Computed values

Experimentally, Ta5Si3 (I4/mcm) has a volume of 15.76 Å³/atom (diffraction).
Task: estimate the GGA-PBEsol result for α-Ta$_5$Si$_3$.
Answer: cell volume per atom 15.6 A^3/atom

Q: What does HSE give for Al$_2$Hg$_2$FeMn$_3$ (Fmmm, No. 69) (at the lattice parameters of Mn$_3$FeZn$_2$Al$_2$)?
A: The net magnetic moment μ is 1.76 μB per atom.

Task: estimate the GGA-PBEsol result for SrCaFe2O4 (I4/mmm).
Answer: net magnetic moment μ 0.72 μB per atom

Q: What does PBEsol0 give for GaCdAgTe$_2$Se (Cc, No. 9)?
A: The calculated bandgap is 1.54 eV.

Q: What does r²SCAN give for SnCs$_2$O$_2$ (P$\bar{1}$, No. 2)?
A: The cell volume per atom is 28.4 A^3/atom.

When WSSe (R3m) is measured, the optical gap is 1.84 eV (film, 1 layer, photoluminescence band centre).
Task: estimate the HSE06+D3 result for WSSe (P3m1, No. 156) (+1.5% biaxial strain parallel to (0001)).
Answer: calculated bandgap 0.80 eV

Task: estimate the PET-MAD-S 1.6 (machine-learned potential) result for SnAu$_2$Sb (P4/mmm, No. 123) (uniaxially strained by -0.8% along [110]).
Answer: strain energy per atom 0.591 meV atom⁻¹ and σ (uniaxial, tension positive) -0.988 GPa

Task: estimate the PET-OMat-S (machine-learned potential) result for Cu4CdHgI8 (Amm2).
Answer: lowest optical phonon frequency at Γ (imaginary shown as negative) 24.88 cm^-1

Task: estimate the HSE result for MnNiV2O7 (C2) (-4.5% uniaxial strain along [001]) (remark: not the ground state; doubtful: it relaxed to a cell whose proportions differ from the given one's by over 8%).
Answer: cell volume per atom 12.2 A^3/atom

Task: estimate the r²SCAN result for InPd$_2$Zn (Fm$\bar{3}$m, No. 225).
Answer: bulk modulus B$_0$ 146 GPa

Q: What does DFT-LDA give for RuMnBr$_6$ (C2/m, No. 12)?
A: The density of states N(E) averaged over approximately E$_F$ ± 0.2 eV is 0.859 states/eV per atom, the DOS spin polarization near E$_F$ is -8.49 % and the largest on-site spin moment is 4.257 Bohr magnetons.

Q: What does r2SCAN+rVV10 give for Y2RePt3Si4 (P-4m2)?
A: The enthalpy of formation is -1.05 eV per atom.

Task: estimate the r²SCAN result for BaLuAgS3 (Cmcm) (-1% biaxial strain in the (001) plane).
Answer: electron effective mass 0.63 mₑ

Q: What does GW (G₀W₀@PBEsol) give for C8H10N2 (P21/c)?
A: The calculated bandgap is 9.46 eV.

As measured, Co2N (Pnnm) has a volume of 9.52 Å³/atom (diffraction).
Q: What does SevenNet-l3i5 (machine-learned potential) give for Co$_2$N (Pbcn, No. 60)?
A: The cell volume per atom is 9.2 A^3/atom.

Q: What does GGA-PBEsol give for Zr4ZnC2Bi (P-6m2)?
A: The cell volume per atom is 17.4 A^3/atom.